Na4Co7P6O24 [Cm] / r2SCAN+U / atomic volume: 11.5 A^3/atom; vs experiment: volume 11.48 Å³/atom (293 K, diffraction)
PtHfSi2 [Cmcm] / r²SCAN / atomic volume: 16.1 A^3/atom
ZrZnSr2S5 [Cmc2_1] / r²SCAN / atomic volume: 22.9 A^3/atom
Hf3ZrNi2 [Cmcm] / r²SCAN / atomic volume: 17.9 A^3/atom
Ba2AgZn [Amm2] / r²SCAN / atomic volume: 36.0 A^3/atom
Ag3As2Se4 [C2/c] / r²SCAN / atomic volume: 23.2 A^3/atom
Y2RuGe [Amm2] / r²SCAN / atomic volume: 22.2 A^3/atom
PdCoO4 [P2_1/c] / r2SCAN+U / atomic volume: 9.5 A^3/atom